Calculated properties

With DFT (PBEsol), we obtain for a sheet of MnNiCl4 (on the lattice of CdNiCl4) a CBM depth below vacuum of 5.69 eV. With PET-OMAD-S (machine-learned potential), we obtain for Ge7Sn (Pmn2_1) a Voigt–Reuss–Hill shear modulus of 33.72 GPa, a VRH-averaged elastic modulus E of 84.77 GPa, a Hill-averaged Poisson ratio of 0.257, an empirically predicted hardness HV of 5.092 GPa, an isotropic aggregate VP of 4.378 km s⁻¹ and a transverse elastic wave velocity in the polycrystal of 2.504 km s⁻¹. Calculations on B2 LuAu (Pm-3m) with DFT (PBE) (remark: without LO-TO splitting) yield an ω_max(Γ) of 81 cm⁻¹. With DFT (PBEsol), we obtain for Na2MnO3 (C2/m) (remark: not the ground state) a computed VBM–CBM gap of 1.29 eV. Calculations on wurtzite MgO (uniaxially strained by +1.6% along [0001]) with DFT (r2SCAN) (remark: without LO-TO splitting) yield an ω_max(Γ) of 541 cm⁻¹. In the lab, unstrained MgO (rocksalt, Fm-3m) shows a highest zone-centre phonon of 396.5 cm⁻¹ (single crystal, 295 K, infrared reflectance). Calculations on RbBF4 (Cmcm) with DFT (r2SCAN) yield an E_f of -3.23 eV atom⁻¹. Experiment gives RbBF4 (Pnma) a formation enthalpy of -1880 kJ/mol, or -3.247 eV/atom (298.15 K, National Bureau of Standards critical evaluation of thermochemical measurements). With MACE-MPA-0 (machine-learned potential), we obtain for ScTaO4 (C2/c) a cell volume per atom of 11.4 Å³ per atom. With PET-MAD-S 1.6 (machine-learned potential), we obtain for Mg2PCl (P-6m2) (remark: without LO-TO splitting) an ω_max(Γ) of 348 cm⁻¹. With SevenNet-0+D3(BJ) (machine-learned potential), we obtain for AlBN2 (P-3m1) (1 GPa) a cell volume per atom of 11.0 Å³ per atom. With DFT (PBE), we obtain for ZrSiC2 (P3m1) (P3m1 atomic arrangement with 38% mixed pairs) an effective mass of electrons of 0.29 m0. With HSE03, we obtain for alpha-FeSO4 (Cmcm) a net magnetization of 0.67 μ_B/atom. With WC, we obtain for YSc2Al2N5 (R3m) (R3m atomic arrangement with 20% mixed pairs) (remark: doubtful: the gap is so narrow that the bands may be crossed or inverted) a computed VBM–CBM gap of 0.09 eV. Calculations on β-brass (ZnCu) (Pm-3m) with DFT (PBEsol) yield a crystal density of 8.670 g/cm3, a mean nearest-neighbor separation of 2.522 Å, a lattice parameter a of 2.912 Å and an average Zn-site bond length (8 nearest neighbors) of 2.522 Å. Measurements on ZnCu (Pm-3m) find a density of 8.32 g/cm³ (zhanghengite, calculated from X-ray cell) and a = 2.951 Å (CsCl type (B2)). With PBE+D3(BJ), we obtain for CdHg3Br8 (P-42m) (+2% biaxial strain in the (001) plane) a strain perpendicular to the (001) plane of -3.370 %. With PBE0@PBE, we obtain for Cs3BrI2 (C2/m) a computed VBM–CBM gap of 5.71 eV. Calculations on rock-salt TiN (Fm-3m) (+1.5% biaxial strain in the (110) plane) with GFN1-xTB (tight binding) yield an elastic strain energy of 5.771 meV atom⁻¹ and a mean in-plane normal stress in the tension-positive convention of 5.598 GPa. Calculations on K4NaCl5 (I4/m) (8 GPa) with DFT (PBE) yield a ΔV/V of -22.23 %. With DFT (PBE), we obtain for Ga5AlP2As4 (R3) (remark: doubtful: it includes the strain energy of another functional's geometry) an E_f of -0.37 eV atom⁻¹. With DFT (PBEsol), we obtain for WMo5C6 (Amm2) (uniaxially strained by -1% along [001]) a d_max from Mo to its first coordination shell of 2.186 Å and a mean transverse strain ε_trans of 0.227 %. Calculations on KAu3S2 (C2/m) (uniaxially strained by +2.25% along [001]) with revPBE+D3(BJ) yield a computed smallest valence-to-conduction band gap at the same k-point of 1.303 eV. Calculations on SiSn (Imm2) (+2.4% biaxial strain parallel to (001), zero out-of-plane strain) with DFT (PBE) yield an elastic strain energy of 11.74 meV atom⁻¹ and a mean in-plane normal stress in the tension-positive convention of 2.678 GPa. With DFT (PBE), we obtain for LiNbO3-type ZnSnO3 (R3c) an E_f of -1.49 eV atom⁻¹. Calculations on CoAu2Cu (C2/m) with DFT (r2SCAN) yield a density of states within about 0.2 eV of the Fermi energy of 0.484 states/eV per atom, a mean carrier speed at the Fermi energy of 4.885 10⁵ m/s, a spin polarisation near the Fermi level of -48.13 % and a maximum local spin moment of 2.061 μB. With rev-vdW-DF2, we obtain for WMoO6 (Pmn2_1) (+2% equibiaxial strain in (010)) a hole eff. mass (directional harmonic avg.) of 2.036 m0, an elastic strain energy of 8.479 meV atom⁻¹ and a mean in-plane normal stress in the tension-positive convention of 5.242 GPa. With DFT (PBE), we obtain for Ag3Sb (Pmm2) (-2% equibiaxial strain in (100)) a density of states within about 0.2 eV of the Fermi energy of 0.302 states/eV per atom and a mean in-plane normal stress in the tension-positive convention of -1.212 GPa. Calculations on Hf2ZrGeO8 (P2) with DFT (r2SCAN) (remark: doubtful: it includes the strain energy of another functional's geometry) yield an E_f of -3.28 eV atom⁻¹. With DFT (PBEsol), we obtain for Pb4C3Ge (Amm2) (uniaxially strained by +2% along [001]) a d_max from Ge to its first coordination shell of 2.613 Å and a mean transverse strain ε_trans of -0.647 %. Calculations on CoPtCu (I4mm) with DFT (PBE) yield a net magnetization of 0.71 μ_B/atom. With SevenNet-l3i5 (machine-learned potential), we obtain for NbSiC2 (P6_3mc) a C44 of 33.46 GPa, a Hill-averaged Poisson ratio of 0.350, an isotropic aggregate VP of 7.295 km s⁻¹, a transverse elastic wave velocity in the polycrystal of 3.501 km s⁻¹ and a ΘD (elastic) of 506.1 K. With RPBE, we obtain for YIn2Al2N5 (Cm) an effective mass of electrons of 0.23 m0. With MACE-MPA-0 (machine-learned potential), we obtain for CuGaO2 (Pna21) (remark: doubtful: it includes the strain energy of another functional's geometry) an E_f of -1.32 eV atom⁻¹. With DFT (PBEsol), we obtain for YAl2 (Fd-3m) a wavenumber of the lowest-lying optical phonon at the Brillouin zone centre (negative if imaginary) of 159.8 cm⁻¹.